formula	symmetry	system	experimental value	method	remark	result
orthorhombic ordered Mg0.4Zn0.6Se0.8Te0.2	Imm2, No. 44	under 2 GPa	-	HSE06	-	calculated minimum direct band gap 2.448 eV
cubic VCr	Pm-3m, No. 221	in the VMo lattice	-	rSCAN	doubtful	net magnetic moment μ 0.38 μ_B/atom
B2 nickel monoaluminide	Pm-3m, No. 221	uniaxially strained by +2% along [110]	-	HSE06	without LO-TO splitting	maximum zone-center phonon frequency (no LO-TO splitting) 297 cm⁻¹
rhombohedral Pb3Si5	R3m, No. 160	-	-	PBEsol	-	elastic constant C33 107.0 GPa; elastic constant C44 27.84 GPa; Poisson's ratio (Voigt–Reuss–Hill average) 0.266; longitudinal acoustic velocity (polycrystalline average) 4.013 km s⁻¹; S-wave velocity of the polycrystalline material 2.267 km s⁻¹; elastic Debye temperature θD 250.6 K
tetragonal CaCu2AlS4	I-42m, No. 121	in the CaAg2AlS4 lattice	-	HSE06	doubtful: the average over energy may be far from the value at the Fermi level itself, and can even change the other way	average DOS within approximately ±0.2 eV of the Fermi level 0.302 states/eV per atom
trigonal In2NAs	P3m1, No. 156	-	-	r2SCAN	without LO-TO splitting	maximum zone-center phonon frequency (no LO-TO splitting) 531 cm⁻¹
Ga3AlBP5	R3m	-	-	HSE06	-	calculated minimum direct band gap 1.614 eV
tetragonal Ni2CuAl	I4/mmm, No. 139	under biaxial strain of +1% in the (001) plane	-	r2SCAN	-	mean atomic volume 11.3 A^3/atom
tetragonal AgZn2GaSe4	I-42m, No. 121	uniaxially strained by +1.2% along [110]	-	Hartree-Fock	-	calculated VBM–CBM gap 7.88 eV
trigonal GaAl2P2As	P3m1, No. 156	-	-	HSE06	doubtful: it includes the strain energy of another functional's geometry	ΔHf -0.62 eV/atom
10H-SiC	P3m1	-0.5% uniaxial strain along [0001]	unstrained SiC (P3m1): volume 10.34 Å³/atom (diffraction)	PBEsol	-	mean atomic volume 10.3 A^3/atom
KSbF6	R-3	-	-	DD-r2SCANH+SOC	-	calculated VBM–CBM gap 11.91 eV
In3Au6BiSb2	P1	-	-	HISS+SOC	-	average DOS within approximately ±0.4 eV of the Fermi level 0.325 states/eV per atom
trigonal CsCdBiCl6	P312, No. 149	-	-	r2SCAN	-	lowest q = 0 optical phonon frequency ν_opt (minus sign if imaginary) 31.55 cm⁻¹; relative permittivity εr (electronic contribution, averaged over directions) 2.797; directionally averaged long-wavelength refractive index 1.672; refractive index difference ne − no -0.140
monoclinic MgCd2SeSTe	Cm, No. 8	under biaxial strain of +1% in the (001) plane	-	HSE06	-	calculated minimum direct band gap 1.945 eV; energy relative to the unstrained structure 1.052 meV atom⁻¹; average in-plane stress (σxx + σyy)/2 (tensile > 0) 0.583 GPa
cubic Ce3GaN	Pm-3m, No. 221	-	-	r2SCAN	doubtful	compression modulus 57 GPa
orthorhombic Fr2Li2ZnCuPo4	C222, No. 21	-	-	mBEEF	-	ΔHf -0.63 eV/atom
tetragonal ScRh2Ag	P4/mmm, No. 123	-	-	HSE06	-	calculated VBM–CBM gap 0.00 eV
trigonal ScTlSnBr6	P312, No. 149	-	-	PBEsol	-	hole effective mass (harmonic mean over directions) 2.280 m₀; arithmetic mean of the Voigt and Reuss shear moduli 4.82 GPa; Hill-averaged Young's modulus 13.13 GPa; elastic constant C11 30.63 GPa; elastic constant C12 22.30 GPa
Sr2Mg3O5	Immm	-	-	PBEsol	-	elastic Debye temperature θD 545.2 K
monoclinic Sr2LaYAg2Se6	Cm, No. 8	-	-	r2SCAN	-	lowest q = 0 optical phonon frequency ν_opt (minus sign if imaginary) 21.16 cm⁻¹
tetragonal Ca3Cd2Al	P4/mmm, No. 123	in the Ca3Mg2Al lattice	-	PBEsol	-	average DOS within approximately ±0.2 eV of the Fermi level 0.596 states/eV per atom; ħω_p (directional average) 5.434 eV; in-plane Drude plasma frequency 5.374 eV; intraband plasma frequency ωp (E ∥ c) 5.554 eV; product of resistivity and electron mean free path, averaged over directions 12.77 10⁻¹⁶ Ω m²; in-plane ρλ product 12.79 10⁻¹⁶ Ω m²
orthorhombic ordered In0.6Ga0.4As	Imm2, No. 44	-	-	r2SCAN	-	mass density 5.467 g/cc; average nearest-neighbour interatomic distance 2.516 Å; unit cell dimension a 4.187 Å; lattice parameter b 20.94 Å; c 5.949 Å; mean distance between the arsenic site and the 4 closest atoms 2.570 Å
monoclinic MgZn2Se3	Cm, No. 8	-	-	r2SCAN	-	hole effective mass (harmonic mean over directions) 0.385 m₀; highest Γ-point phonon frequency of the simulation cell 310.1 cm⁻¹; mixing energy relative to MgSe and ZnSe in the R3m structure 13.79 meV atom⁻¹